Q: What does DFT-PBEsol give for orthorhombic NiCoSi2 (space group Pmc21, #26)?
A: The mean density of states in a window of roughly ±0.2 eV centred on EF is 0.326 states/eV per atom.

Task: estimate the DFT-PBEsol result for cubic PdLaP (space group F-43m, #216).
Answer: CBM effective mass 0.42 m₀

Q: What does MS0 give for tetragonal ZnAg2GeSe4 (space group I-4, #82)?
A: The computed electronic band gap is 0.49 eV.

Task: estimate the MS2 result for monoclinic Ga2In2AsSb2P (space group Pm, #6).
Answer: V/N 27.5 Å³ per atom

Q: What does optPBE-vdW give for Al2Se3 (space group R-3m)?
A: The computed electronic band gap is 0.46 eV.
In experiments on Al2Se3 (wurtzite, P63mc), the band gap is 3.1 eV (298 K).

Q: What does DFT (r2SCAN) give for Ag4Sn (space group C2/m)?
A: The electron-phonon resistivity at 300 K is 9.3 μΩ cm.
As measured, Ag4Sn (Mg type (hP2), P63/mmc) has a resistivity of 58.1 μΩ cm.

Task: estimate the DFT-PBEsol result for MoAu2 (space group C2/c).
Answer: lowest zone-center optical phonon frequency (negative if imaginary) -97.56 cm⁻¹

Q: What does hybrid DFT (HSE06) give for orthorhombic CdCu2SiS4 (space group Pmn21, #31) ([010] axis strained uniaxially by -0.75%)?
A: The computed electronic band gap is 2.34 eV.
As measured, unstrained CdCu2SiS4 (Pmn21) has an optical gap of 2.52 eV (at an unstated temperature, by diffuse reflectance spectroscopy).

Q: What does DFT (r2SCAN) give for monoclinic Zr3HfB4 (space group Cm, #8) (remark: without LO-TO splitting)?
A: The highest Γ-point phonon frequency is 605 cm⁻¹.

Q: What does MACE-MPA-0 (machine-learned potential) give for orthorhombic CuLaO2 (space group Pmma, #51)?
A: The Voigt–Reuss–Hill shear modulus is 21.77 GPa, the modulus of elasticity (Hill average) is 58.37 GPa, the Poisson's ratio νH in the Hill approximation is 0.340, the polycrystalline longitudinal sound velocity is 3.901 km s⁻¹, the polycrystalline transverse sound velocity is 1.920 km s⁻¹ and the ΘD (elastic) is 252.2 K.

Q: What does GFN1-xTB (tight binding) give for ZrS3 (space group P21/m) (+2.25% uniaxial strain along [100]) (remark: doubtful: it relaxed to a cell whose proportions differ from the given one's by over 8%)?
A: The V/N is 19.2 Å³ per atom.

Q: What does DFT (r2SCAN) give for tetragonal SnMnCa (space group P4/nmm, #129) (remark: not the ground state)?
A: The magnetic moment per atom is 1.51 Bohr magnetons per atom.

Task: estimate the MACE-MPA-0 (machine-learned potential) result for monoclinic In2H2O2SeS (space group Pm, #6).
Answer: Voigt–Reuss–Hill shear modulus 10.91 GPa, modulus of elasticity (Hill average) 29.95 GPa, highest Γ-point phonon frequency of the simulation cell 3415 cm⁻¹, enthalpy of mixing ΔH_mix from the P21/m end members InHOSe and InHOS 7.322 meV/atom, Poisson's ratio νH in the Hill approximation 0.373 and polycrystalline longitudinal sound velocity 3.434 km s⁻¹

Task: estimate the DD-RSH-CAM result for rhombohedral Mg2Cd2SeTe3 (space group R3m, #160).
Answer: computed minimum direct band gap 2.395 eV

Task: estimate the DFT-PBEsol result for monoclinic Sn2Si3Se6 (space group C2, #5).
Answer: computed electronic band gap 0.00 eV

Task: estimate the PET-OMAD-S (machine-learned potential) result for Mg4Pt2GaSi (space group P-6m2).
Answer: lowest zone-center optical phonon frequency (negative if imaginary) 69.27 cm⁻¹